DFT results

When GaP (P63mc) is measured, the band gap is 2.19 eV (nanostructure, film, 10 K, photoluminescence excitation). According to DFT-PBE, wurtzite GaP in P6_3mc (ε_biax = +0.8% in the (10-10) plane) has a calculated minimum vertical band gap of 1.274 eV.
According to DFT-r2SCAN, K2 Nb1 O6 Ta1 in Pm has a calculated minimum vertical band gap of 2.668 eV.
At the r2SCAN+D3(BJ) level, Ga1 In1 Se2 in R3m shows a calculated minimum vertical band gap of 0.749 eV.
At the DFT (LDA) level, Al1 As2 In2 P1 in Cm (+1.6% axial strain in the [010] direction) shows a calculated minimum vertical band gap of 0.652 eV.
At the HSEsol level, Bi1 Sb1 Te3 in Cm shows a calculated minimum vertical band gap of 0.360 eV.
According to PBE0, Pt1 S4 Ti1 in P2/m (in the unit cell of HfPtS4) has a calculated minimum vertical band gap of 1.974 eV.
According to DFT-PBE, Bi1 In3 O6 in R3 (ε_biax = +1% in the (0001) plane) has a calculated minimum vertical band gap of 2.296 eV.
According to DFT-PBE, K2 S6 Sb2 Ti1 in P-3 has a calculated minimum vertical band gap of 0.816 eV.
According to HSE06@PBE, a sheet of Sb2S3 has a calculated minimum vertical band gap of 1.888 eV.
At the HSE06@PBE level, Al2 N3 Y1 in Cmc2_1 (-2% axial strain in the [010] direction) shows a calculated minimum vertical band gap of 3.813 eV.
At the DFT-HSE06 level, Al1 B2 N3 in C2/m shows a calculated minimum vertical band gap of 4.439 eV.
At the WC level, Ga3AlP2As2 in P3m1 shows a calculated minimum vertical band gap of 1.008 eV.
At the DFT-PBEsol level, Y3GaN4 in Cmmm (on the lattice of Y3InN4) shows a calculated minimum vertical band gap of 0.565 eV.
In experiments on unstrained HfSe2 (1T, P-3m1), the smallest direct gap is 2.02 eV (reflectivity). At the DFT (LDA) level, 1T-HfSe2 ((0001)-plane biaxial strain: +3%, cell clamped out of plane) shows a calculated minimum vertical band gap of 1.040 eV.
When unstrained SnO2 (P42/mnm) is measured, the band gap is 3.6 eV (300 K, optical). At the DFT-PBEsol level, rutile SnO2 (ε_biax = +1% in the (110) plane) shows a calculated minimum vertical band gap of 0.812 eV.
At the DFT-r2SCAN level, Ga1 N5 O14 in I-4 shows a calculated minimum vertical band gap of 2.095 eV.
According to HSE06@PBE, Mg1 S8 Zn7 in P3m1 (ε_biax = +3% in the (0001) plane) has a calculated minimum vertical band gap of 3.025 eV.
At the DFT (LDA) level, Janus SnSSe in P3m1 (+1.5% biaxial strain in the (0001) plane, other dimensions held) shows a calculated minimum vertical band gap of 0.828 eV.
According to HSE06@PBE, SnSi5Ge6 in Pm (-0.8% uniaxial strain along [100]) has a calculated minimum vertical band gap of 0.842 eV.
At the DFT-HSE06 level, Pd1 Pt3 Sn4 Ti4 in P-43m (sheared by +4.5% between the [110] and [001] axes) shows a calculated minimum vertical band gap of 0.956 eV.
According to DFT-PBEsol, AlGe2TaO6 in Fm-3m (at 8 GPa) has a calculated minimum vertical band gap of 1.962 eV.
At the DFT-PBE level, Bi1 O4 Sb1 in P2_1/c (ε_biax = -4.5% in the (001) plane) shows a calculated minimum vertical band gap of 1.691 eV.
According to DFT-HSE06, Ba1 Hf2 O6 Sr1 in P4/mmm (+2% axial strain in the [010] direction) has a calculated minimum vertical band gap of 5.316 eV.
Measurements on unstrained InSe (P-6m2) find a band gap of 1.31 eV (4 K, near-band-edge photoluminescence peak). At the PBE+D3(BJ) level, ε-InSe in P-6m2 (ε_biax = +1% in the (0001) plane) (remark: doubtful: the gap is so narrow that the bands may be crossed or inverted) shows a calculated minimum vertical band gap of 0.135 eV.
At the PBE0@PBE level, Ge1 N8 Si2 Sn3 in Pm (ε_biax = -0.75% in the (100) plane) shows a calculated minimum vertical band gap of 3.294 eV.
At the HSE06@PBE level, Cd1 O3 Zn2 in Cm shows a calculated minimum vertical band gap of 1.745 eV.
In experiments on unstrained GaN (zincblende, F-43m), the band gap is 3.3 eV (0 K). According to GW (G0W0 from PBE), zinc-blende GaN (ε_biax = +1.2% in the (001) plane) has a calculated minimum vertical band gap of 2.762 eV.
At the DFT-HSE06 level, C7 Hf1 Si6 in R3m shows a calculated minimum vertical band gap of 2.041 eV.
According to PBE+D3(BJ), SnMgO2 in P4mm (at 3 GPa) has a calculated minimum vertical band gap of 1.696 eV.
In experiments on unstrained WO3 (P21/c), the smallest direct gap is 3.5 eV (direct optical gap, photoelectrochemical). At the RPBE level, h-WO3 in P6/mmm (under uniaxial strain of +3% in the [1-100] direction, other dimensions fixed) shows a calculated minimum vertical band gap of 1.151 eV.
According to revTPSS, GeSiN2O in P21 (+2% uniaxial strain along [010]) has a calculated minimum vertical band gap of 3.792 eV.
In the lab, unstrained In2Ge2O7 (C2/m) shows a band gap of 4.43 eV. At the HSE06@PBE level, pyrochlore In2Ge2O7 ((001)-plane biaxial strain: +3.6%, cell clamped out of plane) shows a calculated minimum vertical band gap of 2.217 eV.